At the PBE level, the (100) surface of NbMo (space group Cmmm) (9.7 Å film) shows a vacuum work function of 3.72 eV.
At the PBE level, a (110)-oriented slab of Al1 Ti1 (parent-cubic {100} orientation, thickness of about 8 Å, with replacement of the outermost aluminum by mercury) shows an electronic DOS in a window of about ±0.2 eV centered on the Fermi energy of 1.161 states/eV per atom, a spin polarization around the Fermi energy of 0.39 % and a maximum atom-resolved spin moment of 0.289 μ_B.
At the HSE03 level, hexagonal WO3 (space group P6/mmm) shows a calculated bandgap of 1.45 eV. Experiment gives WO3 (P6/mmm) a band gap of 2.81 eV (nanostructure, UV-vis diffuse reflectance).
At the r²SCAN level, the neutral oxygen vacancy (next to 5 Mg and 1 Zn) in Mg5 O7 Zn2 (space group C2/m) (relative to the pure elements, supercell of 56 atoms) shows an E_f of 6.51 eV.
According to MACE-MPA-0 (machine-learned potential), the (110) surface plane of gray tin (Sn) (7.0 Å thick hydrogen-passivated film) has a γ (relative to bulk and molecular H2) of 0.357 J/m².
According to r²SCAN, Ag substituting for Ti in HfTiB4 (space group P6/mmm) (1 in 4) has an electronic DOS in a window of about ±0.4 eV centered on the Fermi energy of 0.153 states/eV per atom.
At the PBE level, a zinc-on-aluminum substitution (site 3 of 3) in Al3 Ga1 N3 P1 (space group P3m1) (doped with 8.33% zinc) shows an electronic DOS in a window of about ±0.4 eV centered on the Fermi energy of 0.046 states/eV per atom.
At the PBE level, a boron-on-nitrogen substitution (site 2 of 2) in C2 Hf5 N3 (space group C2/m) (site fraction 1/9) shows a substitution energy E_sub of 2.44 eV.
At the PBEsol level, neutral interstitial nitrogen in As1 Ir1 Sc1 (space group P31m) (relative to the pure elements, supercell of 27 atoms) shows an E_f of 0.21 eV.
According to PBE, the (0001) surface of SiGe (space group P-6m2) (6.5 Å film, hydrogen-capped) (remark: doubtful: it includes the strain energy of another functional's geometry) has a γ (relative to bulk and molecular H2) of 0.256 J/m².
At the PBE level, a germanium-on-antimony substitution in a sheet of S1 Sb1 Sc1 Te2 (doped with 25% germanium) (remark: doubtful) shows a vacuum work function of 4.63 eV.
At the PBE level, the In1 O2 S2 Ta1(100) surface (space group Cmmm) (13.5 Å thick layer) shows an E_surf of 0.75 J/m².
According to revTPSS, a chlorine-on-boron substitution in B1 C1 Mg1 (space group P-6m2) (doped with 25% chlorine) (remark: doubtful: the average over energy may be far from the value at the Fermi level itself, and can even change the other way) has an electronic DOS in a window of about ±0.4 eV centered on the Fermi energy of 0.005 states/eV per atom.
At the r²SCAN level, Ag3 Al6 Ni1 (space group P-3m1) shows an electronic DOS in a window of about ±0.4 eV centered on the Fermi energy of 0.247 states/eV per atom and an enthalpy of mixing ΔH_mix from the P-3m1 end members Ag2Al3 and Ni2Al3 of 15.38 meV per atom.
At the PBE level, C substituting for As in Al4P3As (space group R3m) (1 in 4) shows an a-axis length of 3.873 Å, a c-axis lattice parameter of 38.11 Å, an average of the 4 shortest interatomic distances from the doping site of 2.016 Å and a relative variation of the volume per atom of -4.065 %.
According to rev-vdW-DF2, a 2D sheet of MoO3-II (space group P2_1/m) (number of layers: 1) has an average nearest-neighbour interatomic distance of 1.769 Å, a thickness between the outermost atoms of 6.321 Å, an a-axis length of 3.689 Å and a cell length b of 3.876 Å.